| Formula | Space group | System | experiment | Theory | Remark | Result |
|---|---|---|---|---|---|---|
| TiFe6Ge6 | Immm | - | - | DFT-r2SCAN | - | net spin moment 1.1 Bohr magnetons per atom |
| Fe2CrCSn | P4/mmm | +1% biaxial strain in the (001) plane | - | DFT-r2SCAN | - | calculated Eg 0.0 eV |
| HfN | F-43m | - | HfN (Fm-3m): volume = 11.53 Å³/atom (diffraction) | MACE-MPA-0 (machine-learned potential) | - | average volume per atom 14 Å³/atom |
| Li5SbO5 | C2/m | - | - | DFT-HSE06 | - | formation energy from the elements -2.0 eV atom⁻¹ |
| Pb5Sn2S7 | Immm | - | - | DFT-PBEsol | - | average volume per atom 25 Å³/atom |
| C22H12S4 | P-1 | - | - | r2SCAN+rVV10 | doubtful: the cell isn't fully relaxed | harmonic mean of the directional hole effective masses 3.795 m_e |
| Li2CdSiSe3Te | Cm | - | - | DFT-HSE06 | - | formation energy from the elements -0.9 eV atom⁻¹ |
| Ag3SO3F3 | R3 | - | - | DFT-PBEsol | doubtful: it relaxed to a cell whose proportions differ from the given one's by over 8%; without LO-TO splitting | highest optical phonon frequency at Γ 1166 1/cm |